Computed values

Formula & Space group & Case & Theory & Remark & Result & expt. \\
\hline
InGa3Al2Sb6 & C2 & neutral Ga-on-Al antisite (site 2 of 2), 36-atom cell & GW (G₀W₀@HSE06) & - & calculated maximum gap around the Fermi energy 1.154 eV; calculated HOMO-LUMO gap 1.154 eV & - \\
MgRa$_{2}$Sb$_{2}$ & No. 72 & neutral Mg-site vacancy, 30-atom cell & HSE & - & calculated maximum gap around the Fermi energy 1.349 eV; calculated HOMO-LUMO gap 0.000 eV & - \\
GaCrCu$_{2}$O$_{4}$ & No. 12 & Pb dopant on a Cu site, 1 in 8 & HSE & doubtful & calculated maximum gap around the Fermi energy 1.035 eV; total spin moment per cell 0.000 μ_B; maximum site-projected spin moment 2.862 μ_B & CuGa0.5Cr0.5O2 (alloy, rhombohedral delafossite, R-3m): band gap 2.79 eV (film, 300 K, UV-Vis transmittance) \\
VMgO$_{3}$ & No. 63 & Si dopant on a Mg site, 1 in 6 & DD-PBE0 & doubtful & calculated maximum gap around the Fermi energy 1.698 eV & - \\
Zr$_{2}$La$_{2}$O$_{7}$ pyrochlore & - & - & HSE & - & calculated maximum gap around the Fermi energy 5.600 eV; calculated HOMO-LUMO gap 5.600 eV & - \\
Mo$_{2}$W$_{2}$NbS$_{10}$ & - & 2D slab & HSE12s & - & calculated maximum gap around the Fermi energy 1.768 eV; calculated HOMO-LUMO gap 0.000 eV & - \\
CrRbC$_{2}$O$_{6}$ & No. 148 & - & r²SCAN & - & calculated maximum gap around the Fermi energy 2.878 eV; calculated HOMO-LUMO gap 2.878 eV & - \\
InKP & No. 12 & Na dopant on a K site, 1 in 12 & DD-r2SCANH & - & calculated maximum gap around the Fermi energy 1.461 eV; calculated HOMO-LUMO gap 1.461 eV & - \\